SrO2 (I4/mmm, No. 139) by GW (G0W0 from PBE) -> calculated direct band gap 5.189 eV
ZrGe3O8 (Cmmm, No. 65) by MACE-MPA-0 (machine-learned potential) -> atomic volume 10.6 Å^3/atom
monoclinic ZrO2 (P21/c), +3% biaxial strain in the (001) plane, other dimensions held by PET-OMAD-S (machine-learned potential) -> E_strain 30.11 meV per atom, mean in-plane normal stress in the tension-positive convention 12.79 GPa
InGa3P4 (P3m1, No. 156), on the lattice of InGa3As4 by SCAN -> calculated direct band gap 0.679 eV
Pt3PdGe2Si2 (Pm, No. 6), +0.75% biaxial strain in the (010) plane by r²SCAN -> a 5.717 Å, cell length b 3.598 Å, c lattice constant 6.157 Å, mass density 11.71 g/cm3, mean distance to the closest neighbouring atom 2.450 Å, shortest Pt nearest-neighbour distance 2.399 Å
TiMoH (Cm) by MACE-MPA-0 (machine-learned potential) -> Hill shear modulus 62.27 GPa, Hill-averaged Young's modulus 168.1 GPa
ThCr2Si2-type LaCo2P2 (I4/mmm, No. 139) by GGA-PBE -> magnetic moment 0.16 μB per atom [measured: saturation moment per atom = 0.156 μB (tetragonal, magnetic measurement)]
CsAuSe (Cmcm, No. 63), +0.75% biaxial strain in the (001) plane by r²SCAN -> conduction-band effective mass 0.37 m₀
Pd2Si (P-62m, No. 189), -1% biaxial strain in the (0001) plane by LDA -> εzz (z normal to the (0001) plane) 1.703 %
SnGeSi4 (P3m1, No. 156), -1.5% uniaxial strain along [1-100] by MACE-MPA-0 (machine-learned potential) -> atomic volume 23.1 Å^3/atom
Lu2InGaO6 (P-3m1) by SevenNet-l3i5 (machine-learned potential) -> atomic volume 13.7 Å^3/atom
MnFe2CoB2 (Cm, No. 8), +1.6% biaxial strain in the (001) plane, other dimensions held by GGA-PBE -> calculated E_gap 0.00 eV
Cd3MgSe4 (Cmmm) by vdW-DF-cx -> calculated E_gap 0.00 eV
B2 IrAl (Pm-3m) by GGA-PBEsol (remark: doubtful: the smearing may have much effect on the result) -> transverse elastic wave velocity in the polycrystal 2.693 km/s, Debye temperature derived from elastic moduli 378.6 K
TiNb3O8 (Immm, No. 71), at 8 GPa by r²SCAN -> DOS within ~0.4 eV of EF 0.332 states/eV per atom
face-centered cubic Al by PET-MAD-S 1.6 (machine-learned potential) -> Hill shear modulus 31.25 GPa, Hill-averaged Young's modulus 83.36 GPa, C11 115.2 GPa, C12 67.52 GPa, C44 37.45 GPa [measured: shear modulus = 25 GPa (fcc, 298 K), Young's modulus = 70.6 GPa (fcc, 293 K), C11 = 108.2 GPa (fcc, single crystal, 298 K), C12 = 60.41 GPa (single crystal, 298 K), C44 = 28.34 GPa (single crystal, 300 K)]
zinc-blende GaP (F-43m) by PET-MAD-S 1.6 (machine-learned potential) -> Vickers hardness (empirical model) 7.416 GPa, polycrystalline longitudinal sound velocity 5.888 km/s, transverse elastic wave velocity in the polycrystal 3.446 km/s, Debye temperature derived from elastic moduli 417.6 K [measured: Knoop hardness = 9.45 GPa (25 g load, varies by ±1550 MPa with indenter orientation), longitudinal speed of sound = 6.32 km/s (298 K), transverse speed of sound = 3.75 km/s, Debye temperature = 445 K (cubic, 300 K)]
MgCdSSe (P3m1, No. 156), +3.6% uniaxial strain along [11-20], other dimensions held by GLLB-SC -> conduction-band effective mass 0.21 m₀
SrCaTi2O6 (I-42m, No. 121) by r²SCAN (remark: doubtful) -> hole conductivity effective mass (directional harmonic mean) 1.806 m₀
WSiC2 (P63mc, No. 186), +3% uniaxial strain along [11-20] by GGA-PBEsol -> DOS within ~0.2 eV of EF 0.347 states/eV per atom
Cd2SeTe (P-4m2), +3% biaxial strain in the (001) plane by GGA-PBEsol (remark: without LO-TO splitting) -> maximum zone-center phonon frequency (no LO-TO splitting) 166 cm⁻¹
CuAu-ordered Ga2SbAs (P-4m2, No. 115), -0.5% biaxial strain in the (001) plane by RPBE+SOC -> calculated E_gap 0.00 eV [measured: unstrained GaAs0.5Sb0.5 (alloy, F-43m): band gap = 0.81 eV]
MnFePtNi (Pmmm, No. 47) by GGA-PBE -> largest Ni–ligand distance in the first coordination shell 2.676 Å
Cu2SeI2 (Pmmm, No. 47) by LDA -> DOS within ~0.2 eV of EF 0.999 states/eV per atom